First-principles data

OFR2 run on (1 0 0) Ti₄CO₅ surface in C2/m, monoclinic, 18.3 Å film finished: work function = 3.19 eV
r2SCAN+SOC run on (10-10) La₂Cu₃Al surface in P6₃/mmc, hexagonal, 9.6 Å film finished: work function = 2.29 eV
optB86b-vdW run on MoSi2-type Ti₂Pd finished: density of states within about 0.4 eV of the Fermi level = 0.797 states/eV per atom
hybrid DFT (HSE06) run on TbNbO4 in C2/c finished: calculated band gap = 3.84 eV
PET-OMat-S (machine-learned potential) run on copper zinc tin sulphide in Pmc2₁, orthorhombic finished: volume = 20.4 Å³ per atom [measured: Cu2ZnSnS4 (I-4): volume 20.02 Å³/atom (293 K, diffraction)]
PBEsol+DMFT run on Cr4Rh4Ni5 in I4/m, (110) surface, 6.5 Å film finished: largest lasting moment of a d shell in the paramagnet = 3.956 μB, largest instantaneous moment of a d shell = 4.114 μB
HISS run on Ni₈Al in I4/mmm, tetragonal, Nᵢ⁰, 27-atom cell finished: net spin moment of the cell = 17.96 μB, largest spin moment on one atom = 0.951 μB
MS-PBEl run on BaCo₂Ga₃ in Cmcm, orthorhombic finished: density of states within about 0.4 eV of the Fermi level = 0.700 states/eV per atom
HISS+SOC run on MoSSe in Pnnm, orthorhombic, nanosheet, 1 layer finished: mean electron mass = 0.36 electron masses
HISS run on Cu2ZnAl2 in Pmmn, (100) surface, 8.1 Å film (remark: doubtful: it includes the strain energy of another functional's geometry) finished: surface energy = 1.36 J/m²
HISS run on (0 1 0) ZrSnO₄ surface in C2/c, monoclinic, 10.6 Å film finished: calculated smallest direct gap = 5.894 eV
hybrid DFT (HSE06) run on BaNiSnGe2 in I4mm, Co substituting for Ni, 1 in 5 finished: density of states within about 0.4 eV of the Fermi level = 0.332 states/eV per atom
r2SCAN50 run on MnHfF₆ in Fm-3m, cubic, Y_Hf, 1 in 4 (remark: doubtful: the run may have ended in a false, metastable or unconverged electronic or spin state) finished: calculated widest gap near the Fermi level = 6.356 eV
PET-OMat-S (machine-learned potential) run on Ta₄VMn₅ in P4/mmm, tetragonal finished: bulk modulus = 226 GPa
DFT (PBEsol) run on PtSiS, film, in (100) orientation,, about 9 Å thick, with Se for the outermost S (remark: doubtful: the gap is so narrow that the bands may be crossed or inverted) finished: calculated smallest direct gap = 0.144 eV
hybrid DFT (HSE06) run on Zr5NbC5 in C2/m finished: calculated band gap = 0.00 eV
MACE-MPA-0 (machine-learned potential) run on CaLa2Pt2 in P4/mbm, (101) surface, 14.4 Å film finished: surface energy = 0.84 J/m²
DFT (PBEsol) run on (1 0 0) magnesium selenate surface in I-4, tetragonal, 13.5 Å film finished: mean distance to the nearest neighbour = 1.697 Å, distance between the film's outermost nuclei = 12.74 Å, shortest distance between two atoms = 1.601 Å
hybrid DFT (HSE06) run on (1 0 1) BaIr₂B₂ surface in I4/mmm, tetragonal, 3.7 Å film (remark: doubtful) finished: work function = 4.26 eV
hybrid DFT (HSE06) run on (0 1 0) Cs₂NH₅ surface in Cm, monoclinic, 10.9 Å film finished: surface energy = 0.13 J/m²
PET-OMAD-S (machine-learned potential) run on (1 0 0) Ag₃Te surface in I4/mmm, tetragonal, 10.7 Å film finished: surface energy = 0.67 J/m²
DFT (r2SCAN) run on (10-10) Zr₃IrGa₅ surface in P-62m, hexagonal, 5.7 Å film finished: mean distance to the nearest neighbour = 2.618 Å, distance between the film's outermost nuclei = 4.453 Å, shortest distance between two atoms = 2.587 Å
DFT (r2SCAN) run on V₂FeGa in Ama2, orthorhombic finished: density of states within about 0.2 eV of the Fermi level = 0.609 states/eV per atom, shear modulus (Hill average) = 107.0 GPa, Young's modulus (Hill average) = 274.2 GPa, Poisson's ratio (Hill average) = 0.281, longitudinal speed of sound in a polycrystal = 6.780 km/s, transverse speed of sound in a polycrystal = 3.740 km/s
PET-OMat-S (machine-learned potential) run on IrCu in P4/nmm, (100) surface, 10.8 Å film finished: surface energy = 2.25 J/m²